DFT results

PBEsol run on ordered Sn0.2Ge0.4Si0.4 [Cm], (100) in-plane biaxial strain of -1% finished: maximum distance from Ge to its first-shell neighbors = 2.617 angstrom, out-of-plane strain normal to (100) = 0.571 %
MACE-MPA-0 (machine-learned potential) run on Cs2PdI6 [I4/mmm], +1% equibiaxial strain in (001), other strain components zero (remark: without LO-TO splitting) finished: highest-frequency Γ mode without LO–TO splitting = 195 cm⁻¹
rev-vdW-DF2 run on HfPtS4 [P2/m], -3.6% biaxial strain in the (100) plane, other dimensions held finished: average distance from each atom to its closest neighbor = 2.435 angstrom, minimum distance from Hf to its nearest neighbors = 2.508 angstrom, maximum distance from Hf to its first-shell neighbors = 2.515 angstrom
AM05 run on Ti4C3N [R-3m], (0001) in-plane biaxial strain of -0.75% finished: D(E) averaged from about 0.2 eV below to about 0.2 eV above EF = 0.211 states/eV per atom, strain energy = 2.204 meV per atom, mean in-plane normal stress in the tension-positive convention = -4.667 GPa
GW (G0W0 from LDA) run on h-BN [P63/mmc], (0001) in-plane biaxial strain of +2% finished: calculated min. direct gap = 4.768 eV; vs experiment: BN (hexagonal (layered), P63/mmc): smallest direct gap = 6.42 eV (film, 300 K, photocurrent excitation spectroscopy)
PBEsol run on Li4MoH4 [I4/m] finished: volume = 9.4 Å^3/atom
PBEsol run on Fe2AsI, 2D sheet, uniaxial ΔL/L0 = +1% along the in-plane direction orthogonal to a shortest lattice vector finished: net spin moment = 1.33 μ_B/atom
LDA run on ordered NaCl0.8Br0.2 [R-3m], (0001) in-plane biaxial strain of +1.2% finished: volume = 21.8 Å^3/atom
PBE run on PdCoNi [P-6m2] finished: calculated band gap Eg = 0.00 eV
PBE run on Ca2RuSnO6 [P4/mmm], in the Pb2RuSnO6 lattice (remark: doubtful) finished: degree of spin polarisation around EF = -58.84 %, largest local spin magnetic moment μ_spin = 1.427 μB
PBEsol run on Ba2CuTeO6 [I4/mmm], +3% equibiaxial strain in (110), other strain components zero (remark: doubtful) finished: D(E) averaged from about 0.2 eV below to about 0.2 eV above EF = 0.234 states/eV per atom, degree of spin polarisation around EF = -50.94 %, strain energy = 15.73 meV per atom
vdW-DF-cx run on ordered AlAs0.625Sb0.375 [Cm] finished: direction-averaged hole mass mh (harmonic mean) = 0.217 m₀